Computed values

MACE-MPA-0+D3(BJ) (machine-learned potential) gives Zn3In3As2PTe3 (Cm, No. 8) a bulk elastic modulus of 58 GPa.
PBEsol gives vacancy-ordered double perovskite cesium hexachloroplatinate (Fm-3m, No. 225) (P = 4 GPa) a min. optical phonon freq. at Γ (imag. as negative) of 62.84 cm⁻¹, a lattice thermal conductivity (κxx + κyy + κzz)/3 at 300 K of 1.652 W m-1 K-1 and an average lattice thermal conductivity of the isotopically pure crystal at 300 K of 1.687 W m-1 K-1.
PET-MAD-S 1.6+D3(BJ) (machine-learned potential) gives potassium trifluorostannate(II) (P21/m, No. 11) a mean atomic volume of 18.9 A^3/atom. In experiments on KSnF3 (P-1), the volume is 19.00 Å³/atom (293 K, diffraction).
r²SCAN predicts that LaPtSn (P-6m2, No. 187) (-1.2% (11-20) biaxial strain) has a lattice strain perpendicular to the (11-20) planes of 1.450 %.
PBEsol gives FePd2Pt (P4/mmm, No. 123) a mean atomic volume of 14.1 A^3/atom.
SevenNet-l3i5 (machine-learned potential) gives IrIn2 (P4/mmm) (remark: doubtful: it relaxed to a cell whose proportions differ from the given one's by over 8%) a min. optical phonon freq. at Γ (imag. as negative) of 77.16 cm⁻¹.
r²SCAN predicts that Ag6As2O6SeS (R3, No. 146) has a mean atomic volume of 17.5 A^3/atom.
MACE-MPA-0 (machine-learned potential) predicts that La2PdCuGe2 (P-6m2, No. 187) has a mean atomic volume of 23.2 A^3/atom.
r²SCAN predicts that Hf2GaN (P63/mmc, No. 194) (ε_[1-100] = +1%, uniaxial) (remark: without LO-TO splitting) has an ω_max(Γ) of 535 cm⁻¹.
rVV10 predicts that RuSe2 (C2/m) (+2.4% shear strain between [001] and [010]) has a min. optical phonon freq. at Γ (imag. as negative) of 96.98 cm⁻¹.
PBEsol predicts that Cu2InAlO4 (C2/m, No. 12) (remark: doubtful) has an εs of 9.3.
PBEsol gives cadmium cyanamide (I-42d, No. 122) (remark: doubtful) a c-axis κ_lat at 300 K of 2.399 W m-1 K-1.
r²SCAN predicts that Co7Ag (Fm-3m) (on the lattice of Co7Cu) has a min. optical phonon freq. at Γ (imag. as negative) of 107.6 cm⁻¹.
LDA predicts that LuCd (R-3m, No. 166) has a calculated band-gap energy of 0.00 eV.
r²SCAN gives Na2LiAgBe4Sb4 (C2/m) (remark: doubtful: this method may have relaxed the cell to another structure than the given one) a CBM effective mass of 0.58 m₀.
r²SCAN gives RbKAgSb (Ama2, No. 40) a crystallographic density Dx of 4.057 g/cm3, a mean nearest-neighbor separation of 3.181 angstrom, an a of 6.413 angstrom, a b-axis lattice constant of 8.401 angstrom, a unit-cell parameter c of 10.76 angstrom and a mean separation ⟨d⟩ between rubidium and its 15 closest neighbors of 3.978 angstrom.